{"compound": "cubic AuPt", "space_group": "Pm-3m, no. 221", "method": "DFT-PBEsol", "atomic volume [Å3/atom]": 16.0}
{"compound": "monoclinic Cu₅In₃O₄", "space_group": "Pm, no. 6", "system": "at 3 GPa", "method": "MACE-MPA-0 (machine-learned potential)", "atomic volume [Å3/atom]": 15.1}
{"compound": "hexagonal VTaN₂", "space_group": "P-6m2, no. 187", "system": "P-6m2 order with 100% unlike pairs", "method": "DFT-PBEsol", "atomic volume [Å3/atom]": 11.2}
{"compound": "trigonal V₂CaAs₂", "space_group": "P-3m1, no. 164", "system": "-0.75% biaxial strain in the (0001) plane", "method": "DFT-PBE", "atomic volume [Å3/atom]": 19.5}
{"compound": "monoclinic ordered Sn₀.₂₅Ge₀.₇₅O₂", "space_group": "C2/m, no. 12", "method": "DFT-PBEsol", "atomic volume [Å3/atom]": 10.4}
{"compound": "rhombohedral BiMg₂Cl", "space_group": "R3m, no. 160", "method": "DFT-PBE", "atomic volume [Å3/atom]": 27.8}
{"compound": "orthorhombic ordered PbS₀.₂₅Se₀.₅Te₀.₂₅", "space_group": "Pmm2, no. 25", "system": "at 4.5 GPa", "method": "PET-OMat-S (machine-learned potential)", "atomic volume [Å3/atom]": 28.2}
{"compound": "NaPdFeF6", "space_group": "P42nm", "method": "PBE+U", "atomic volume [Å3/atom]": 13.7}
{"compound": "TaMoC2", "space_group": "R-3m", "system": "+3.6% biaxial strain in the (10-10) plane", "method": "DFT-PBEsol", "atomic volume [Å3/atom]": 11.0}
{"compound": "trigonal VHf₂", "space_group": "P-3m1, no. 164", "system": "-1% biaxial strain in the (0001) plane", "method": "SevenNet-0 (machine-learned potential)", "remark": "doubtful: it relaxed to a cell whose proportions differ from the given one's by over 8%", "atomic volume [Å3/atom]": 19.2}
{"compound": "cubic Cr₂ZnO₄", "space_group": "Fd-3m, no. 227", "system": "-1.2% biaxial strain in the (001) plane", "method": "rigid-ion Morse (force field)", "remark": "not the ground state", "atomic volume [Å3/atom]": 10.3, "experiment": "unstrained Cr2ZnO4 (Fd-3m): volume = 10.32 Å³/atom (298 K, diffraction)"}
{"compound": "monoclinic ordered Bi₂S₁.₅Te₁.₅", "space_group": "C2/m, no. 12", "method": "DFT (LDA)", "atomic volume [Å3/atom]": 29.7}
{"compound": "orthorhombic ordered Sn₀.₅Ge₀.₅Se₀.₅Te₀.₅", "space_group": "Pmn2₁, no. 31", "system": "+0.75% uniaxial strain along [100]", "method": "rev-vdW-DF2", "atomic volume [Å3/atom]": 28.0}
{"compound": "orthorhombic Cd₆SeSTe₄", "space_group": "C222, no. 21", "method": "DFT-PBE", "atomic volume [Å3/atom]": 33.3}
{"compound": "monoclinic CdZn₃Mg₂O₆", "space_group": "Cm, no. 8", "system": "-3% uniaxial strain along [010]", "method": "DFT-PBEsol", "atomic volume [Å3/atom]": 12.4}
{"compound": "double perovskite Cs2NaScCl6", "space_group": "Fm-3m", "method": "DFT-PBE", "atomic volume [Å3/atom]": 30.6}
{"compound": "Ba3HfTi2O9", "space_group": "P4/mmm", "system": "at 3 GPa", "method": "DFT-PBEsol", "atomic volume [Å3/atom]": 13.0}
{"compound": "epsilon-FeSi", "space_group": "P2₁3, no. 198", "system": "-0.8% biaxial strain in the (001) plane", "method": "SevenNet-l3i5 (machine-learned potential)", "atomic volume [Å3/atom]": 10.9}
{"compound": "trigonal Sn₂SbAuS₅", "space_group": "P3m1, no. 156", "method": "PET-OMAD-S (machine-learned potential)", "atomic volume [Å3/atom]": 22.7}
{"compound": "tetragonal MoGeSi", "space_group": "I4mm, no. 107", "system": "-2.4% biaxial strain in the (110) plane", "method": "DFT-PBEsol", "atomic volume [Å3/atom]": 13.5}
{"compound": "orthorhombic MoSnO₄F₂", "space_group": "Pmmm, no. 47", "method": "WC", "atomic volume [Å3/atom]": 15.4}
{"compound": "tetragonal ordered Si₀.₂₅Ge₀.₇₅", "space_group": "P-4m2, no. 115", "system": "-2% biaxial strain in the (001) plane", "method": "PET-MAD-S 1.6 (machine-learned potential)", "atomic volume [Å3/atom]": 21.6}
{"compound": "GeSiO4", "space_group": "C2", "system": "C2 order with 12% unlike pairs", "method": "DFT-PBE", "remark": "doubtful: the cells may differ in a second way, such as a distortion that only some of them made, so their differences needn't come from the stated change", "atomic volume [Å3/atom]": 16.3}
{"compound": "orthorhombic K₂Te₃", "space_group": "Pnma, no. 62", "method": "DFT-PBE", "atomic volume [Å3/atom]": 39.5, "experiment": "volume = 37.70 Å³/atom (diffraction)"}